AlFe2GaGe2 (P4mm) | vdW-DF3-opt1 | volume 14.1 A^3/atom
ITl (P2_1/m) | r2SCAN+rVV10 | volume 38.2 A^3/atom; vs experiment: ITl (Pm-3m): volume = 36.99 Å³/atom (diffraction)
Ga2Na2S3Se (C2) | DFT-r2SCAN | volume 23.6 A^3/atom
CdRh2Sn (Fm-3m) | mBEEF | volume 16.2 A^3/atom
L12 FePd3 (Pm-3m), at 10 GPa | MEAM (force field) | volume 13.5 A^3/atom
HfZrRh2Sb2 (R3m) | DFT-r2SCAN | volume 20.6 A^3/atom
AtBrHf2N2 (C2/c) | PET-MAD-S 1.6+D3(BJ) (machine-learned potential) | volume 23.5 A^3/atom
AgCu2Ni (P2/m) | DFT-r2SCAN | volume 12.7 A^3/atom